{"compound": "aluminium vanadate", "space_group": "No. 35", "method": "DD-RSH-CAM", "calculated Eg [eV]": 3.95}
{"compound": "HfAs2S2", "space_group": "No. 164", "method": "hybrid DFT (HSE06)", "calculated Eg [eV]": 0.31}
{"compound": "cubic gallium(III) phosphide", "method": "hybrid DFT (HSE06)", "highest Γ-point phonon frequency without LO–TO splitting (HSE06) [1/cm]": 362, "band strength A of the most intense infrared absorption with the HSE06 hybrid functional [km/mol per formula unit]": 662, "ΣI_IR/V (all modes, HSE06) [km/mol per Å³]": 16.22, "HSE06 intensity of the strongest IR band as a share of the total IR intensity [%]": 100, "position of the strongest IR peak (HSE06) [1/cm]": 362, "lab value": "highest zone-centre phonon 365 cm⁻¹ (zincblende, quoted experimental phonon frequency)"}
{"compound": "Pd3Zn2(100) surface", "space_group": "No. 65", "method": "DFT (r2SCAN)", "workfunction [eV]": 4.37}